AlCo2Ni (P4/mmm, No. 123)
functional: GGA-PBEsol
remark: doubtful: the cell and its end members may not have kept one structure
energy of mixing from Ni3Al and Co3Al in the Pm-3m structure: 5.330 meV/atom

α-B (R-3m), +0.75% uniaxial strain along [11-20]
functional: GGA-PBEsol
energy relative to the unstrained cell: 0.507 meV/atom
uniaxial stress, positive in tension: 3.127 GPa

HfN3NbZr (P3m1, No. 156), biaxially strained by -2.25% in the (0001) plane
functional: r²SCAN
remark: without LO-TO splitting
highest zone-center phonon frequency: 554 cm⁻¹

CsGaSe2 (C2/c)
functional: MACE-MPA-0 (machine-learned potential)
lowest optical phonon at the zone centre (negative if imaginary): 20.06 cm⁻¹

F6KNa3Rb2 (C2, No. 5)
functional: HSE
volume: 17.8 Å³ per atom

O6Pb2SnTi (P4mm, No. 99)
functional: r²SCAN
volume: 13.1 Å³ per atom

Ga2O4Sr (Pnma, No. 62), in the SrAl2O4 lattice
functional: r²SCAN
theoretical band gap: 4.47 eV
measured: unstrained Ga2O4Sr (phase not stated): optical gap 4.7 eV (optical absorption)

BrC3N (P2_1/m, No. 11), at p = 1 GPa
functional: DD-r²SCANH
theoretical smallest direct gap: 6.041 eV

AlNi2Y (P6_3/mmc, No. 194), in the ScNi2Al lattice
functional: r²SCAN
density of states within about 0.2 eV of the Fermi level: 0.540 states/eV per atom

CuPt7Ge2 (Cm)
functional: GGA-PBEsol
remark: without LO-TO splitting
highest zone-center phonon frequency: 269 cm⁻¹

C4V3 (Immm, No. 71), in the V3B4 lattice
functional: GGA-PBEsol
density of states within about 0.2 eV of the Fermi level: 0.508 states/eV per atom

BaGeZn (P6_3/mmc, No. 194)
functional: HSE
lowest optical phonon at the zone centre (negative if imaginary): 65.26 cm⁻¹

NiRh2 (Immm, No. 71)
functional: PBEsol+DMFT
largest lasting moment of a d shell in the paramagnet: 0.212 μB
largest instantaneous moment of a d shell: 1.301 μB
mass enhancement of the quasiparticles: 1.453

orthorhombic GeNi
functional: r²SCAN
lowest optical phonon at the zone centre (negative if imaginary): 105.0 cm⁻¹

ordered Ge0.5Sn0.5PbC (I-4m2, No. 119)
functional: HSE
volume: 21.9 Å³ per atom

BaCuGaSi2 (I-4m2)
functional: r²SCAN
formation energy: -0.31 eV per atom

FeHfNiSi2 (I-4m2, No. 119)
functional: HSE
volume: 13.2 Å³ per atom

AlGa2N3 (P3m1, No. 156), at p = 5 GPa
functional: QSGW
theoretical band gap: 4.73 eV
measured: AlGa2N3 (alloy, P63mc): band gap 4.09 eV (film, photoluminescence peak)

GeS4Sc2 (R-3m, No. 166)
functional: HSE06+D3(BJ)
volume: 21.5 Å³ per atom

PbPtS (Pca2_1, No. 29)
functional: r²SCAN
density: 11.70 g/cm³
mean distance to the nearest neighbour: 2.541 Å
lattice constant a: 6.287 Å
lattice constant b: 6.245 Å
lattice constant c: 6.282 Å
mean distance from the Pb site to its 4 nearest neighbours: 2.722 Å

Al3CuMg3Si2 (P-62m, No. 189)
functional: DFT-LDA
density of states within about 0.2 eV of the Fermi level: 0.304 states/eV per atom

ordered Si0.75Ge0.25O2 (Cc, No. 9)
functional: HSE
theoretical band gap: 6.82 eV

HfSn2S3Se3 (P3m1)
functional: rev-vdW-DF2
theoretical smallest direct gap: 1.199 eV

GeLuTi (P4/nmm, No. 129)
functional: PBEsol+DMFT
largest lasting moment of a d shell in the paramagnet: 0.306 μB
largest instantaneous moment of a d shell: 1.662 μB
mass enhancement of the quasiparticles: 1.254

CuPd3 (P6_3/mmc, No. 194)
functional: EAM (force field)
lowest optical phonon at the zone centre (negative if imaginary): 75.35 cm⁻¹

BaBr6Ca2 (P-31m, No. 162), uniaxial [0001] strain of +2.4%
functional: GGA-PBEsol
energy relative to the unstrained cell: 0.734 meV/atom
uniaxial stress, positive in tension: 0.277 GPa

IInO6Ra (P312, No. 149)
functional: GGA-PBEsol
elastic constant C33: 94.24 GPa
elastic constant C44: 31.80 GPa
Poisson's ratio (Hill average): 0.323
longitudinal speed of sound in a polycrystal: 4.472 km/s
transverse speed of sound in a polycrystal: 2.285 km/s
elastic Debye temperature: 298.4 K

ordered In0.25Ga0.75Sb0.25As0.75 (Amm2, No. 38)
functional: SevenNet-0 (machine-learned potential)
remark: without LO-TO splitting
highest zone-center phonon frequency: 211 cm⁻¹

PdTe2 (P-3m1), -1.5% uniaxial strain along [0001]
functional: TM
volume: 23.8 Å³ per atom
measured: unstrained PdTe2 (P-3m1): volume 23.90 Å³/atom (113 K, diffraction)

AlGeW4 (I422, No. 97)
functional: HSE
elastic constant C33: 415.2 GPa
elastic constant C44: 133.5 GPa
Poisson's ratio (Hill average): 0.313
longitudinal speed of sound in a polycrystal: 5.280 km/s
transverse speed of sound in a polycrystal: 2.756 km/s
elastic Debye temperature: 371.6 K

VMnIn2 (F-43m)
functional: GGA-PBEsol
remark: doubtful: the cell is unstable against strain in DFT
elastic constant C11: 60.79 GPa
elastic constant C12: 100.3 GPa
elastic constant C44: -16.31 GPa

MgSnSr (Pnma, No. 62)
functional: PET-OMAD-S (machine-learned potential)
bulk modulus: 36 GPa